Cs2Cd3GeAs4 in C222; r²SCAN+rVV10; ΔEf -0.4 eV atom⁻¹
RbCu2VSe4 in Ama2; DFT (PBE); ΔEf -0.7 eV atom⁻¹
NaNi2O4 in P21/m; PBEsol+DMFT at 600 K; magnetic-ion PDOS normalized to the total DOS at the poorer DMFT gap edge (0 when the gap is absent or determined by a wide band) 17 %
Gd4PdTe4 in R3m; r2SCAN meta-GGA; volumetric mass density 8.05 g/cc; energy above the convex hull of competing phases 109 meV atom⁻¹; cohesive energy (E_coh) 4.64 eV atom⁻¹; total density of states (TDOS) at EF 0.48 per eV per atom
CdCl2-type MnCl2; r²SCAN+U+rVV10 fit to orders, mean field; MFA antiferromagnetic transition temperature T_N by energy-mapping analysis 13 K
ordered In0.2Ga0.8As0.8P0.2 in I-4; r2SCAN meta-GGA; atomic volume 23 A^3/atom
NiInCl3 in P63/mmc; r²SCAN+U+rVV10; volumetric mass density 4.01 g/cc; energy above the convex hull of competing phases 118 meV atom⁻¹
AsS3 in C2; r²SCAN+D4; ΔEf -0.1 eV atom⁻¹
Ni3Pd in R-3m; r2SCAN meta-GGA; max. atomic moment 0.95 Bohr magnetons; μ_0M_s 0.67 T; abs((N_↑ − N_↓)/(N_↑ + N_↓)) at EF 74 %; magnetic energy difference ΔE = E_other − EFM (lowest-energy other order) 31.6 meV per magnetic atom; vs lab value: Ni0.75Pd0.25 (alloy, Fm-3m): saturation moment per atom = 0.59 μB
La2MgS4 in Pnma; HSE06 hybrid DFT; calculated lowest direct bandgap 3.73 eV; volumetric mass density 3.61 g/cc; energy above the convex hull of competing phases 55 meV atom⁻¹
Ti2MnCu in P4/nmm; PBEsol+DMFT at 600 K with a fixed double counting, paramagnetic; band gap of the paramagnetic state from DMFT 0.0 eV; m*/m_band (DMFT) 1.2; linear specific-heat coefficient γ (DMFT, per f.u.) 10.8 mJ/(mol K²); max. local √⟨m_z²⟩ (DMFT) 1.82 Bohr magnetons; largest long-time local moment (z component, paramagnetic DMFT) 0.2 Bohr magnetons
NaInTe2 in I-42d; r2SCAN meta-GGA; ΔEf -0.8 eV atom⁻¹
Cs3P7 in R3; r²SCAN+rVV10; magnetic moment per atom 0.0 μB/atom
BaSc(BO3)(CO3) in R3c; DFT (PBE); magnetic moment per atom 0.0 μB/atom
KCr2F6 in P212121; r²SCAN+U; magnetic moment per atom 0.0 μB/atom
K3Si5B11 in Cm; r²SCAN+rVV10; atomic volume 14 A^3/atom
Li5PCl2 in R-3m; r2SCAN meta-GGA; shear modulus 17.4 GPa; Young modulus 42 GPa
Sr2FeRuO6 in C2/m; r2SCAN meta-GGA; ΔEf -2.2 eV atom⁻¹
Na3FeO4 in C2/c; r²SCAN+U; magnetic moment per atom 0.0 μB/atom
Li5Co2Cr3O10 in P-1; DFT (PBE); atomic volume 9 A^3/atom
Rb3TmO3 in C2/m; HSE06 hybrid DFT (remark: 4f levels left out); calculated lowest direct bandgap 3.54 eV
CdCrO3(SO4) in P21; r2SCAN meta-GGA; magnetic moment per atom 0.0 μB/atom
CaSnN2 in I-42d; r2SCAN meta-GGA; calculated VBM–CBM gap 1.7 eV; vs lab value: CaSnN2 (R-3m): band gap = 2.3 eV (UV-vis diffuse reflectance)
Ca2CrVO6 in P21/c; r²SCAN+U; max. atomic moment 2.28 Bohr magnetons; μ_0M_s 0.00 T; magnetic energy difference ΔE = E_other − EFM (lowest-energy other order) -34 meV per magnetic atom
Li4IrO4 in Cm; r2SCAN meta-GGA (remark: the magnetic order is undecided); magnetic moment per atom 0.0 μB/atom
BaCdGe in P63/mmc; DFT (PBE); atomic volume 31 A^3/atom; vs lab value: volume = 29.99 Å³/atom (diffraction)
K3Mg2PCl4 in R-3m; HSE06 hybrid DFT; calculated lowest direct bandgap 3.48 eV
AgBaLaTe3 in Cmcm; r²SCAN+rVV10; volumetric mass density 6.22 g/cc; energy above the convex hull of competing phases -35 meV atom⁻¹; cohesive energy (E_coh) 4.42 eV atom⁻¹
Co3Sb4O6F6 in I-43m; DFT (PBE); ΔEf -1.5 eV atom⁻¹
RbCu2Br3 in Cmcm; r²SCAN+rVV10; volumetric mass density 4.62 g/cc; energy above the convex hull of competing phases 5 meV atom⁻¹; cohesive energy (E_coh) 3.15 eV atom⁻¹
K3Ca2MnBi3 in P4/nmm, transition: Néel; r²SCAN linear response; Curie-Weiss temperature from linear response -708 K; magnon bandwidth from linear-response theory 47 meV
Ti2CdC in P63/mmc; r2SCAN meta-GGA; volumetric mass density 6.13 g/cc; cohesive energy (E_coh) 5.14 eV atom⁻¹; total density of states (TDOS) at EF 0.46 per eV per atom